* V2Al (#136), -3.6% equibiaxial strain in (001): PBE volume 13.4 Å³/atom
* trigonal Se (P3121), +1% biaxial strain in the (0001) plane: r2SCAN+D3(BJ) volume 27.5 Å³/atom [experimental value: unstrained Se (P3121): volume = 26.10 Å³/atom (diffraction)]
* rock salt lanthanum monosulphide (#225): PW91 volume 25.7 Å³/atom [experimental value: volume = 24.24 Å³/atom (diffraction)]
* Al2InGaO6 (#187): PBE volume 11.2 Å³/atom
* InGaSeTe (Ima2), +0.75% biaxial strain in the (001) plane: MACE-MPA-0 (machine-learned potential) volume 29.8 Å³/atom
* WZ gallium(III) arsenide, +3% equibiaxial strain in (0001): GFN1-xTB (tight binding) volume 25.2 Å³/atom [experimental value: unstrained GaAs (F-43m): volume = 22.59 Å³/atom (diffraction)]
* AlGaV2Se8 (#5), -0.75% equibiaxial strain in (001): PBEsol volume 24.9 Å³/atom
* SnTiO2Se (#25), pressure: 20 GPa: PET-MAD-S 1.6 (machine-learned potential) volume 14.1 Å³/atom
* WMoS2Se2 (#187), +3% equibiaxial strain in (0001): PBE+D3(BJ) volume 19.4 Å³/atom
* CaTiO3 (Imma): r²SCAN volume 11.3 Å³/atom [experimental value: CaTiO3 (Pnma): volume = 11.18 Å³/atom (298 K, diffraction)]
* 8H-zinc(II) sulfide (#186), pressure: 2 GPa: SevenNet-0+D3(BJ) (machine-learned potential) volume 19.0 Å³/atom [experimental value: ZnS (8-layer polytype, P63mc) at ambient pressure: volume = 19.71 Å³/atom (diffraction)]
* FeCoAs2 (#31), -1.2% equibiaxial strain in (001): PBEsol volume 12.6 Å³/atom
* BaPbHf2O6 (#123), -1.6% equibiaxial strain in (001): r²SCAN volume 14.0 Å³/atom
* Ga2InB3N6 (#156): PBE volume 9.4 Å³/atom
* tetragonal lead titanium oxide, pressure: 8 GPa: r²SCAN volume 12.0 Å³/atom [experimental value: PbTiO3 (P4mm) at ambient pressure: volume = 12.62 Å³/atom (298 K, diffraction)]
* Ag2ZnSiS4 (I-42m): SevenNet-0 (machine-learned potential) volume 21.3 Å³/atom
* zirconium orthosilicate (#26): PBE volume 11.1 Å³/atom [experimental value: ZrSiO4 (I41/amd): volume = 10.99 Å³/atom (diffraction)]
* BaSrZr2O6 (#139): rigid-ion Morse (force field) volume 14.6 Å³/atom
* Sn3S2Te (I4/mmm): MACE-MPA-0 (machine-learned potential) volume 27.8 Å³/atom
* In2NiSn (#156), pressure: 4 GPa: PBE volume 21.2 Å³/atom
* titanium (#225): WC volume 16.7 Å³/atom [experimental value: Ti (P63/mmc): volume = 17.66 Å³/atom (diffraction)]
* LaAgSb2 (#129), -1.2% equibiaxial strain in (100): PBEsol volume 25.1 Å³/atom
* Fe2MnPt3Ni2 (#65): PET-OMat-S (machine-learned potential) volume 13.4 Å³/atom
* WTeO6 (#123): r²SCAN volume 13.5 Å³/atom
* Mg2PdZn (#123), uniaxial strain ε = -0.5% along [001]: revTPSS volume 16.3 Å³/atom
* half-Heusler ScNiSb (#216): PBEsol volume 18.3 Å³/atom
* HfZr4NbN6 (Cm), -1.5% biaxial strain in the (001) plane: PBEsol volume 11.3 Å³/atom
* InAl5N6 (#8), +2.4% equibiaxial strain in (100): revTPSS volume 11.6 Å³/atom
* TiZrGe (#63): PBE volume 18.5 Å³/atom
* Mn3AlC (#221), pressure: 10 GPa: MACE-MPA-0 (machine-learned potential) volume 10.7 Å³/atom
* Sb2CO5 (#44): PBE+D3(BJ) volume 13.0 Å³/atom
* Pb2TiSnO6 (#225), uniaxial strain ε = -2% along [110]: PBE volume 13.2 Å³/atom